Calculated properties

Within DFT-PBEsol, Mg₆STeSe₄ in C2/m, no. 12 is found to have an atomic volume of 20.7 Å3/atom. Within DFT-PBEsol, AlCr₂HfC₂ in P6₃/mmc, no. 194 is found to have an atomic volume of 11.6 Å3/atom. AlSnIr₂Zr₂ in P-6m2, no. 187 was studied in DFT-r2SCAN, where its atomic volume equals 17.8 Å3/atom. CuPt₇ in Fm-3m, no. 225 was studied in GFN1-xTB (tight binding), where its atomic volume equals 16.8 Å3/atom. Experiment gives it a volume of 14.77 Å³/atom (diffraction). TiSc₄Se₃ in Cmmm, no. 65 was studied in PET-OMat-S (machine-learned potential) (remark: not the ground state), where its atomic volume equals 21.4 Å3/atom. Within DFT (LDA), ordered SrIn₀.₇₅Al₀.₂₅ in Pmm2, no. 25 is found to have an atomic volume of 31.6 Å3/atom. Within PET-OMat-S (machine-learned potential), Al₃Cu₇Ru₂ in I-4m2, no. 119 ((001)-plane biaxial strain: +1%) is found to have an atomic volume of 12.8 Å3/atom. Ca2GeP2 in Cmc21 was studied in DFT-r2SCAN, where its atomic volume equals 22.5 Å3/atom. SnSO₃ in P2₁/m, no. 11 was studied in DFT-r2SCAN (remark: doubtful), where its atomic volume equals 15.8 Å3/atom. Within r2SCAN+rVV10, S in R-3, no. 148 (at 1.5 GPa) is found to have an atomic volume of 21.2 Å3/atom. When S (R-3) at ambient pressure is measured, the volume is 23.56 Å³/atom (183 K, diffraction). Within DFT-PBEsol, AgV₃ in Pm-3m, no. 221 (at 2.5 GPa) is found to have an atomic volume of 13.8 Å3/atom. Within PET-OMat-S+D3(BJ) (machine-learned potential), GaBrF in P-1 is found to have an atomic volume of 21.9 Å3/atom. Within DFT-HSE06, ordered Cd₀.₅Zn₀.₅Te in Fdd2, no. 43 is found to have an atomic volume of 32.0 Å3/atom. Within DFT-r2SCAN, CrB-type YGe is found to have an atomic volume of 22.7 Å3/atom. Ga₂AuAgSe₄ in I-4, no. 82 (uniaxially strained by +2.25% along [100]) was studied in DFT-PBEsol, where its atomic volume equals 24.5 Å3/atom. MnPt7 in Cmmm (-0.75% biaxial strain in the (001) plane) was studied in DFT-PBEsol, where its atomic volume equals 14.7 Å3/atom. Cr₅V₃ in Im-3m, no. 229 was studied in PET-OMat-S (machine-learned potential), where its atomic volume equals 12.1 Å3/atom. Within DFT-PBEsol, Ga₂In₂N₃As in Pm, no. 6 is found to have an atomic volume of 17.8 Å3/atom. Within DFT-HSE06, PtSeO₄ in Cmcm, no. 63 is found to have an atomic volume of 11.9 Å3/atom. ordered In₀.₅Ga₀.₅P₀.₇₅As₀.₂₅ in Pm, no. 6 ((001)-plane biaxial strain: +0.75%) was studied in SevenNet-l3i5 (machine-learned potential), where its atomic volume equals 24.6 Å3/atom. LaCoPtSi2 in P4/nmm (spins alternating (100) planes) was studied in DFT-r2SCAN, where its atomic volume equals 17.3 Å3/atom. Within MACE-MPA-0 (machine-learned potential), Au₃Cu₃Pd₂ in P2/m, no. 10 is found to have an atomic volume of 15.3 Å3/atom. ordered Ta₁.₅Nb₀.₅Ru in C2/m, no. 12 was studied in DFT-r2SCAN, where its atomic volume equals 16.5 Å3/atom. Cu₂BaP₂ in I4/mmm, no. 139 was studied in PET-OMat-S (machine-learned potential), where its atomic volume equals 19.4 Å3/atom. beta-GaSe was studied in rev-vdW-DF2, where its atomic volume equals 25.0 Å3/atom. Experiment gives it a volume of 24.24 Å³/atom (diffraction). CsBrF2 in P63/mmc was studied in DFT-PBEsol, where its atomic volume equals 30.7 Å3/atom. Within SG4, NbNi3 in Pmmn (-2% uniaxial strain along [100]) is found to have an atomic volume of 11.8 Å3/atom. Measurements on unstrained NbNi3 (Pmmn) find a volume of 12.32 Å³/atom (diffraction). Within DFT-HSE06, ordered Ta₀.₅Nb₀.₅Mo in Pmmm, no. 47 ((010)-plane biaxial strain: -2%) is found to have an atomic volume of 16.2 Å3/atom. Within PET-OMat-S (machine-learned potential), Y3SiC in Pm-3m is found to have an atomic volume of 22.0 Å3/atom. Within PET-OMat-S (machine-learned potential), ordered Si₀.₅Ge₀.₄Sn₀.₁ in Imm2, no. 44 (at 6 GPa) is found to have an atomic volume of 21.4 Å3/atom. C₁₆H₁₂N₈Se₂ in P-1, no. 2 (at 3 GPa) was studied in HSE06+D3, where its atomic volume equals 9.3 Å3/atom. Within DFT-HSE06, SnAl₂ZnO₆ in R3, no. 146 is found to have an atomic volume of 9.7 Å3/atom.